First-principles data

| Formula | Space group | System | Theory | Result | measured |
|---|---|---|---|---|---|
| Cs5CBr4 | P-1 | - | r²SCAN | volume 41 Å³/atom | - |
| manganese iron germanide Mn3FeGe3 | P-6c2 | - | r²SCAN | formation energy -0.1 eV/atom | - |
| ZnRh2SnO6 | Cm | - | r²SCAN+rVV10 | energy above competing phases 43 meV/atom; cohesive energy 4.76 eV/atom; states at Fermi level 0.04 per eV per atom | - |
| olivine-type CoPO4 | - | - | r²SCAN+U | largest atomic moment 2.98 μB; magnetisation 0.00 T; lead of parallel spins over the best other order -32 meV per magnetic atom | ordered moment 3.1 μB (for Co, neutron powder diffraction) |
| ZrIrB2 | Pnma | - | r²SCAN | volume 12 Å³/atom | - |
| CaCuMgVSe4 | P21/m | - | r²SCAN | formation energy -1.2 eV/atom | - |
| BiGaO3 | Pca21 | - | r²SCAN+U+rVV10 | net magnetic moment 0.0 μB/atom | - |
| silver hafnium oxide Ag2HfO3 | R3 | - | r²SCAN | volume 15 Å³/atom | - |
| Cu2O(O2) | P2/c | - | r²SCAN+U | calculated least direct gap 1.54 eV | - |
| Hf2N2Se | Immm | - | HSE06 | volume 18 Å³/atom | - |
| LiSi2BN4 | I-4 | - | r²SCAN | bulk modulus 246 GPa | - |
| BiGeS4 | P21212 | - | r²SCAN+rVV10 | net magnetic moment 0.0 μB/atom | - |
| copper cobalt selenide Cu2CoSe3 | P63/mmc | - | r²SCAN+rVV10 | density 6.57 g/cm³; energy above competing phases 58 meV/atom; cohesive energy 3.79 eV/atom; states at Fermi level 0.31 per eV per atom | - |
| Co16Ni8Au3 intermetallic | P-3m1 | - | r²SCAN | bulk modulus 192 GPa | - |
| yttrium boride Y7B3 | P63mc | - | r²SCAN | largest atomic moment 0.16 μB; magnetisation 0.10 T; size of the spin polarisation at Fermi level 86 % | - |
| NaSbSe2 | C2/c | - | r²SCAN+rVV10 | calculated least direct gap 0.63 eV | NaSbSe2 (Fm-3m): band gap 1.3 eV (298 K, approximate) |
| GaTi2SiN5 | P21/c | - | r²SCAN | density 4.60 g/cm³; energy above competing phases 121 meV/atom; cohesive energy 5.78 eV/atom | - |
| iron rhodium oxide FeRhO3 | P63/mmc | - | r²SCAN+U | gain of the lowest order found, collinear or not, over the try's own 17.8 meV per magnetic atom; gain of a non-collinear order with the crystal held 22.4 meV per magnetic atom; angle between the nearest spins that lie on no one line 120 °; gain of a non-collinear order over the lowest collinear one 17.8 meV per magnetic atom; gain of a non-coplanar order over the lowest flat or collinear one 0.0 meV per magnetic atom; lead of the lowest order, collinear or not, over parallel spins 282 meV per magnetic atom | - |
| indium ruthenium molybdenum selenide In2RuMoSe6 | R-3m | - | r²SCAN+rVV10 | density 6.46 g/cm³; energy above competing phases 232 meV/atom; cohesive energy 3.84 eV/atom; states at Fermi level 0.34 per eV per atom | - |
| Sr2MnOS3 | P1 | - | r²SCAN | largest atomic moment 4.21 μB; magnetisation 0.00 T; lead of parallel spins over the best other order -134 meV per magnetic atom | - |
| aluminum rhodium oxide Al2RhO5 | Cmcm | - | r²SCAN | density 4.73 g/cm³; energy above competing phases 155 meV/atom; cohesive energy 5.62 eV/atom | - |
| Sr2MoOS3 | P4/mmm | - | r²SCAN | volume 21 Å³/atom | - |
| strontium cobalt oxide SrCoO2 | Fdd2 | - | r²SCAN+U | largest atomic moment 2.48 μB; magnetisation 0.00 T; lead of parallel spins over the best other order -10.5 meV per magnetic atom | - |
| LiLu(NO3)4 | P1 | (110) surface | r²SCAN | surface energy 0.1 J/m2 | - |